formula, space group, case, theory, volume [Å³/atom], experiment
MoAlO2, R-3m, -, mBEEF, 11, -
WSTe, No. 186, -, rev-vdW-DF2, 21, -
LaNiO2, P4/mmm, at 10 GPa, OFR2, 12, -
CaSn2O5, C2/c, -, hybrid DFT (HSE06), 14, -
Cu2HfSe3 (copper hafnium selenide), No. 12, -, PET-OMat-S (machine-learned potential), 21, -
Zr2WTi2C5 (zirconium tungsten titanium carbide), No. 160, +1% strain applied along the [0001] axis, DFT-PBEsol, 11, -
CoFePtNi, P4mm, -, MACE-MPA-0 (machine-learned potential), 13, -
LaBi2O4Cl, No. 123, -, r2SCAN+rVV10, 18, -
Y4SiO8, No. 12, P = 1.5 GPa, SevenNet-l3i5 (machine-learned potential), 14, -
Cu2CdPbTe4 (copper cadmium lead telluride), No. 121, -, AM05, 31, -
ZnTe (zinc telluride), No. 181, -, SG4, 25, ZnTe (F-43m): volume = 28.22 Å³/atom (diffraction)
Ag2CuSbTe4, No. 82, -, PET-MAD-S 1.6 (machine-learned potential), 32, -
chalcopyrite CuInSe2, -, -, PET-OMAD-S (machine-learned potential), 24, volume = 24.26 Å³/atom (diffraction)
intermetallic AuIn2, No. 62, under biaxial strain of +1% in the (010) plane, DFT (r2SCAN), 23, unstrained AuIn2 (Fm-3m): volume = 22.91 Å³/atom (diffraction)
intermetallic WPd4, No. 87, -, DFT-PBEsol, 15, -
UMn2Ge2 (uranium manganese germanide), No. 139, under biaxial strain of +1.2% in the (001) plane, MACE-MPA-0 (machine-learned potential), 17, unstrained UMn2Ge2 (I4/mmm): volume = 17.12 Å³/atom (diffraction)